Mo2ZrSiC4 in #156, biaxially strained by -0.5% in the (10-10) plane
functional: r2SCAN
remark: without LO-TO splitting
top optical phonon: 773 cm⁻¹

Pt3Ca2Si in #166
functional: r2SCAN
energy of formation: -1.07 eV per atom

Li4OBrI in #107
functional: MACE-MPA-0 (machine-learned potential)
elastic constant C44: 13.85 GPa
Poisson's ratio (Hill average): 0.204
longitudinal speed of sound in a polycrystal: 3.559 km/s
transverse speed of sound in a polycrystal: 2.171 km/s
elastic Debye temperature: 272.1 K

Sc3YO6 in R-3
functional: r2SCAN
lattice constant a: 9.045 Å
lattice constant c: 10.79 Å
density: 4.167 g/cm³
mean distance to the nearest neighbour: 2.070 Å
mean distance from Y to its 6 nearest neighbours: 2.213 Å

RhMoTiTa in #99
functional: optB88-vdW
density of states within about 0.2 eV of the Fermi level: 0.543 states/eV per atom
mean Fermi velocity: 2.997 10⁵ m/s

WTi2VC4 in R3m
functional: PBEsol
bulk modulus: 310 GPa

Bi2SnTe4 in #166
functional: r2SCAN+rVV10
volume: 34.1 Å³ per atom

TiHfSi in #129
functional: PET-OMat-S (machine-learned potential)
remark: without LO-TO splitting
top optical phonon: 340 cm⁻¹

TiHf2Te6 in #164, biaxially strained by -1% in the (0001) plane
functional: PBEsol+DMFT
calculated band gap: 0.00 eV

Al2Ga2B3P7 in #44
functional: SevenNet-0 (machine-learned potential)
remark: without LO-TO splitting
top optical phonon: 575 cm⁻¹

SrAu2O2 in I41/amd
functional: r2SCAN+D3(BJ)-ATM
volume: 17.3 Å³ per atom

NbO in Pm-3m, +3% biaxial strain in the (110) plane
functional: PBEsol+DMFT
largest lasting moment of a d shell in the paramagnet: 0.161 μB
largest instantaneous moment of a d shell: 1.594 μB
mass enhancement of the quasiparticles: 1.155

Sn2Ge5C in #35, biaxially strained by +1.6% in the (100) plane
functional: GFN1-xTB (tight binding)
volume: 22.3 Å³ per atom

Ga3Os in #136, biaxially strained by -2.4% in the (001) plane
functional: r2SCAN
lattice constant a: 6.328 Å
lattice constant c: 6.954 Å
density: 9.527 g/cm³
mean distance to the nearest neighbour: 2.422 Å
shortest distance from Os to its first shell of neighbours: 2.375 Å
longest distance from Os to its first shell of neighbours: 2.881 Å

AlTlCu2S3Se in #1
functional: HSE06
volume: 21.2 Å³ per atom

Sc2AlN3 in C2/c
functional: PET-OMat-S+D3(BJ) (machine-learned potential)
volume: 10.3 Å³ per atom

Zn5MgS4Se2 in #156, biaxially strained by +2% in the (0001) plane
functional: DD-PBE0
calculated smallest direct gap: 2.917 eV

InRbSbH in #156, in the RbGaSbH lattice
functional: r2SCAN
lowest optical phonon at the zone centre (negative if imaginary): 78.58 cm⁻¹
mean electronic relative permittivity: 7.177
long-wavelength refractive index (mean over directions): 2.679

Al2In3P3Sb2 in #160
functional: PBEsol
bulk modulus: 59 GPa

CoCrNb in #74, pressure: 12 GPa
functional: r2SCAN+rVV10
density of states within about 0.2 eV of the Fermi level: 1.181 states/eV per atom

CrRb2F4 in #139
functional: PBEsol
elastic constant C13: 27.69 GPa
elastic constant C33: 75.10 GPa
elastic constant C44: 12.79 GPa
Poisson's ratio (Hill average): 0.327
longitudinal speed of sound in a polycrystal: 3.929 km/s
transverse speed of sound in a polycrystal: 1.990 km/s

Ag3PS4 in P-43m, +0.5% biaxial strain in the (111) plane
functional: CAM-B3LYP
volume: 22.7 Å³ per atom
experiment: unstrained Ag3PS4 (Pmn21): volume 21.32 Å³/atom (diffraction)

MoC (molybdenum monocarbide) in #63, in the MoB lattice
functional: HISS
remark: without LO-TO splitting
top optical phonon: 675 cm⁻¹

Zr3SnSTe7 in #156, biaxially strained by -2.4% in the (0001) plane
functional: LDA
density of states within about 0.4 eV of the Fermi level: 0.398 states/eV per atom

ErHBr2 in #194
functional: rVV10
energy of formation: -1.58 eV per atom

GaAgMg2Te4 in #121, uniaxial strain ∥ [001]: +1.5%
functional: HISS
calculated band gap: 2.58 eV

Li7O2Cl3 in #139, pressure: 3 GPa
functional: r2SCAN
calculated band gap: 6.05 eV

AuNb3 in #223, biaxially strained by -1.5% in the (111) plane
functional: r2SCAN
volume: 17.6 Å³ per atom
experiment: unstrained AuNb3 (Pm-3n): volume 17.73 Å³/atom (diffraction)

Al3InP2Sb2 in #8, in the GaAl3P2Sb2 lattice
functional: r2SCAN
lowest optical phonon at the zone centre (negative if imaginary): 51.01 cm⁻¹

Sn2In2Ca in #164
functional: PBEsol
resistivity from phonons at 300 K (in the basal plane): 34.30 μΩ cm
resistivity from phonons at 300 K (along c): 71.86 μΩ cm
electron-phonon coupling constant λ: 0.449
electrons' mean free path at 300 K: 7.777 nm

Ti3Ta2Ge in #166, in the Ta2V3Ge lattice
functional: HSE06
density of states within about 0.2 eV of the Fermi level: 0.775 states/eV per atom

TlRb3Cl4 in #139, biaxially strained by -1.5% in the (100) plane
functional: r2SCAN+SOC
volume: 34.3 Å³ per atom